First-principles data

| compound | symmetry | case | functional | V/N [Å³/atom] | experimental value |
|---|---|---|---|---|---|
| Cs$_{2}$MoO$_{2}$S$_{2}$ | C2/c | ε$_{biax}$ = -1.2% in the (001) plane | MACE-MPA-0 (machine-learned potential) | 30.2 | - |
| TlCl$_{2}$Br | Cm | at p = 4.5 GPa | rVV10 | 25.3 | - |
| IrAsO$_{4}$ | I4$_{1}$md | - | DFT (PBEsol) | 10.4 | - |
| K$_{2}$CN$_{2}$ | C2/m | - | r2SCAN meta-GGA | 17.9 | - |
| Pb$_{6}$CdSe$_{7}$ | I4/mmm | ε$_{biax}$ = +0.5% in the (110) plane | GFN1-xTB (tight binding) | 26.3 | - |
| N$_{2}$H$_{8}$AtCl | F-43m | - | r2SCAN+D4 | 12.0 | - |
| In$_{2}$Ga$_{2}$BAs$_{5}$ | I-4m2 | - | DFT (PBEsol) | 22.7 | - |
| TaVAl | Imma | - | r2SCAN+D3(BJ) | 15.1 | - |
| Zr$_{3}$S$_{5}$Te | P3m1 | - | r2SCAN+rVV10 | 24.1 | - |
| Mg$_{2}$Be$_{3}$S$_{2}$Se$_{3}$ | R3m | - | DFT (PBEsol) | 19.1 | - |
| HfMoWO8 | P3m1, no. 156 | - | r2SCAN+D3(BJ) | 15.9 | - |
| Nb$_{2}$CoIr | P4/mmm | - | DFT (PBEsol) | 14.7 | - |
| Y$_{2}$Hf$_{2}$GeSi | P4mm | - | SOGGA11 | 23.7 | - |
| TiCu$_{2}$Al$_{3}$ | Pm | - | HSE06 hybrid DFT | 14.4 | - |
| Ga$_{7}$N$_{2}$P$_{2}$As$_{3}$ | R3m | - | r2SCAN meta-GGA | 18.7 | - |
| WRu$_{3}$ | Pmmn | - | DFT (PBEsol) | 13.9 | - |
| NbZr$_{5}$N$_{6}$ | P4/mmm | - | HSE03+SOC | 11.7 | - |
| 8H-SiC | P63mc | +1.5% uniaxial strain along [1-100] | PET-OMAD-S (machine-learned potential) | 10.5 | unstrained SiC (8-layer polytype, P63mc): volume 10.34 Å³/atom (diffraction) |
| 3R-MoS$_{2}$ | R3m | uniaxial [11-20] strain of -1.5% | rev-vdW-DF2 | 17.7 | unstrained MoS2 (R3m): volume 17.61 Å³/atom (diffraction) |
| Sn$_{2}$PbSi | I-42d | uniaxial [110] strain of -2% | DFT (PBEsol) | 31.6 | - |
| ZrN | P-62m | +2.4% biaxial strain in the (0001) plane | PET-OMAD-S (machine-learned potential) | 13.3 | unstrained ZrN (Fm-3m): volume 11.99 Å³/atom (diffraction) |
| Ag$_{6}$Al | C2/m | - | SG4 | 16.4 | - |
| AgGaSSe | R3m | - | r2SCAN+D4 | 23.7 | - |
| Ta$_{4}$CSb$_{2}$P | P-3m1 | - | PET-OMat-S (machine-learned potential) | 17.5 | - |
| Sr$_{2}$RuH$_{6}$ | Fm-3m | ε$_{biax}$ = +1% in the (001) plane | r2SCAN+D3(BJ)-ATM | 12.2 | unstrained Sr2RuH6 (Fm-3m): volume 12.19 Å³/atom (diffraction) |
| cubic InN | - | - | DFT-LDA | 15.3 | InN (P63mc): volume 15.39 Å³/atom (diffraction) |
| H$_{4}$SnP$_{2}$F$_{2}$ | C2/m | ε$_{biax}$ = -3% in the (001) plane | r2SCAN+D3(BJ) | 13.9 | - |
| HfSeH2 | R3m | -1.5% biaxial strain in the (0001) plane | DFT (PBEsol) | 11.3 | - |
| CrB$_{4}$ | Immm | ε$_{biax}$ = +0.8% in the (001) plane | vdW-DF3-opt1 | 7.5 | unstrained CrB4 (Immm): volume 7.48 Å³/atom (293 K, diffraction) |
| Mg2Zn3S2Te3 | R3m | - | DFT (PBEsol) | 26.0 | - |
| Cu3Au-type Ni$_{3}$Sn | - | - | vdW-DF2 | 14.2 | volume 13.03 Å³/atom (diffraction) |
| PtCuPS$_{2}$ | Cmc2$_{1}$ | - | r2SCAN meta-GGA | 16.6 | - |